C5H5NOS (Pna21): theory against experiment

Volume: calculated: r²SCAN+rVV10 10.22 Å³/atom | lab: 11.30 Å³/atom (294 K, diffraction)